{"formula": "Ag2MnCl4", "sg": "P-3m1", "xc": "r²SCAN+U+rVV10", "magnetic moment [μB per atom]": 0.00}
{"formula": "La₂Mn₇O₁₀", "sg": "No. 2", "xc": "r²SCAN+U", "magnetic moment [μB per atom]": 0.00}
{"formula": "Ce₃TiSb₅", "sg": "No. 193", "xc": "r2SCAN", "remark": "the magnetic order is undecided", "magnetic moment [μB per atom]": 0.34}
{"formula": "HfGeN₂", "sg": "No. 160", "xc": "PBE", "magnetic moment [μB per atom]": 0.00}
{"formula": "Zr2SiO6", "sg": "C2/c", "xc": "r2SCAN", "atomic volume [Å³ per atom]": 10.6}
{"formula": "FeAsP", "sg": "No. 31", "xc": "r2SCAN", "atomic volume [Å³ per atom]": 13.8}
{"formula": "stannite CuZn₂GaSe₄", "sg": "No. 121", "xc": "HSE06", "theoretical smallest direct gap [eV]": 1.86}
{"formula": "Cs₃Ag₃C₁₆Cl₆", "sg": "No. 6", "xc": "r²SCAN+rVV10", "modulus of rigidity (G) [GPa]": 37, "Young's modulus of elasticity [GPa]": 92}
{"formula": "Ba2Mn2Sb2O", "sg": "P63/mmc", "xc": "PBE", "magnetic moment [μB per atom]": 0.00}
{"formula": "PbF₂", "sg": "No. 194", "xc": "PBE", "crystallographic density Dx [g/cm³]": 8.59, "decomposition energy (negative if stable) [meV atom⁻¹]": 148, "E_coh [eV atom⁻¹]": 3.98, "expt.": "PbF2 (phase not stated): density = 8.24 g/cm³ (293 K, one of two values), cohesive energy = 3.51 eV per atom (heats of formation)"}
{"formula": "KRe₃O₂N₄", "sg": "No. 8", "xc": "HSE06", "theoretical smallest direct gap [eV]": 1.13}
{"formula": "K4CuO4", "sg": "P-1", "xc": "r2SCAN", "magnetic moment [μB per atom]": 0.11}
{"formula": "La2GeI2", "sg": "P63/mmc", "xc": "HSE06", "theoretical smallest direct gap [eV]": 0.98}
{"formula": "Cu3AsS4", "sg": "Pmn21", "xc": "r2SCAN", "incompressibility [GPa]": 82}
{"formula": "KSbCl6", "sg": "R-3", "xc": "PBE", "atomic volume [Å³ per atom]": 33.1}
{"formula": "cubic BaCl₂", "sg": "No. 225", "xc": "r²SCAN0", "atomic volume [Å³ per atom]": 32.8, "expt.": "volume = 32.95 Å³/atom (diffraction)"}
{"formula": "Co₇Ge", "sg": "No. 187", "xc": "r2SCAN", "maximum local magnetic moment [μ_B]": 1.94, "magnetization [T]": 1.57, "spin polarization ratio at the Fermi energy (absolute value) [%]": 67, "min(E_non-FM) − EFM [meV per magnetic atom]": 114}
{"formula": "TlCl", "sg": "No. 221", "xc": "r²SCANh", "theoretical smallest direct gap [eV]": 3.02, "theoretical energy gap including spin-orbit interaction [eV]": 2.51, "crystallographic density Dx [g/cm³]": 7.04, "decomposition energy (negative if stable) [meV atom⁻¹]": -192, "expt.": "smallest direct gap = 3.41 eV (CsCl structure, 4.2 K, X6+ to X6-), band gap = 3.2 eV (single crystal, luminescence excitation spectra), density = 7 g/cm³ (CsCl type (B2))"}
{"formula": "NbVF₆", "sg": "No. 225", "xc": "r2SCAN", "incompressibility [GPa]": 88}
{"formula": "Pt2IBr7", "sg": "P1", "xc": "HSE06+D3", "crystallographic density Dx [g/cm³]": 6.82, "decomposition energy (negative if stable) [meV atom⁻¹]": 143}
{"formula": "Sr₂TiReO₆", "sg": "No. 87", "xc": "r2SCAN", "formation energy [eV atom⁻¹]": -2.90}
{"formula": "TlIrO₂", "sg": "No. 166", "xc": "HSE06+D3", "formation energy [eV atom⁻¹]": -0.52}
{"formula": "RbKMnAl4O9", "sg": "C2/m", "xc": "r²SCAN+U", "formation energy [eV atom⁻¹]": -2.87}
{"formula": "SiPN₃", "sg": "No. 4", "xc": "r²SCAN+rVV10", "magnetic moment [μB per atom]": 0.00}
{"formula": "K₂Te₃", "sg": "No. 36", "xc": "r²SCAN+rVV10", "modulus of rigidity (G) [GPa]": 11, "Young's modulus of elasticity [GPa]": 27}
{"formula": "CuVCl3", "sg": "P63/m", "xc": "r²SCAN+rVV10", "maximum local magnetic moment [μ_B]": 2.37, "magnetization [T]": 0.00, "min(E_non-FM) − EFM [meV per magnetic atom]": -144}
{"formula": "antiferroelectric NaCN", "sg": "No. 59", "xc": "r2SCAN", "magnetic moment [μB per atom]": 0.00}
{"formula": "Sr3Fe2W2O12", "sg": "R3", "xc": "r²SCAN+U", "magnetic moment [μB per atom]": 0.00}
{"formula": "Cs3AuO", "sg": "Pm-3m", "xc": "r²SCANh", "magnetic moment [μB per atom]": 0.00}
{"formula": "CsPbLuF₆", "sg": "No. 4", "xc": "PBE", "formation energy [eV atom⁻¹]": -3.17}
{"formula": "CaPt", "sg": "No. 194", "xc": "PBE", "formation energy [eV atom⁻¹]": -0.89}
{"formula": "LiSbO₃", "sg": "No. 70", "xc": "PBE", "magnetic moment [μB per atom]": 0.00}